Crystal  Symmetry  Method  Remark  Result  lab value
Ba2MgO6Re  Fm-3m  r²SCAN  -  largest atomic moment 0.47 μB; magnetisation 0.09 T; size of the spin polarisation at Fermi level 100 %  saturation moment per atom 0.0307 μB (2 K, magnetometry at 7 T along the easy [110] axis)
C4FeSc3  Immm  r²SCAN  -  largest atomic moment 2.26 μB; magnetisation 0.06 T; size of the spin polarisation at Fermi level 5 %; lead of parallel spins over the best other order -42 meV per magnetic atom  -
NH4FeCl3  Cm  r2SCAN+rVV10  -  largest atomic moment 3.59 μB; magnetisation 0.38 T; lead of parallel spins over the best other order 13 meV per magnetic atom  -
γ′-CFe4  Pm-3m  r²SCAN  -  largest atomic moment 3.20 μB; magnetisation 2.25 T; size of the spin polarisation at Fermi level 66 %; lead of parallel spins over the best other order 64 meV per magnetic atom  -
GeMn6Ru  Fm-3m  r²SCAN  the magnetic order is undecided  largest atomic moment 3.78 μB; magnetisation 0.67 T; size of the spin polarisation at Fermi level 4 %; lead of parallel spins over the best other order -211 meV per magnetic atom  -
CsF4Mn  Pmma  r2SCAN+U  -  largest atomic moment 3.26 μB; magnetisation 0.00 T; lead of parallel spins over the best other order -8 meV per magnetic atom  CsF4Mn (phase not stated): ordered moment 4.04 μB (for Mn, 2.2 K, neutron powder diffraction)
EuGa3Rh  Cmcm  r²SCAN  -  largest atomic moment 6.71 μB; magnetisation 0.00 T; size of the spin polarisation at Fermi level 0.0 %; lead of parallel spins over the best other order -10 meV per magnetic atom  -
AcCuO3  Pm-3m  r²SCAN  -  largest atomic moment 0.66 μB; magnetisation 0.00 T; size of the spin polarisation at Fermi level 0.0 %; lead of parallel spins over the best other order -43 meV per magnetic atom  -